DFT results

[PBEsol] hexagonal TiB2 (remark: without LO-TO splitting): highest optical phonon frequency at Γ = 901 cm⁻¹
[PBE] BaPd2P2 in P4/mmm (remark: without LO-TO splitting): highest optical phonon frequency at Γ = 329 cm⁻¹
[SevenNet-l3i5 (machine-learned potential)] NbAs in I41md, +3.6% uniaxial strain along [001] (remark: without LO-TO splitting): highest optical phonon frequency at Γ = 238 cm⁻¹; vs lab value: unstrained NbAs (body-centred tetragonal, non-centrosymmetric (C4v), I41md): highest zone-centre phonon = 275 cm⁻¹ (single crystal, 300 K, Raman spectroscopy)
[PET-OMAD-S (machine-learned potential)] In3Ga4As7 in R3m (remark: without LO-TO splitting): highest optical phonon frequency at Γ = 257 cm⁻¹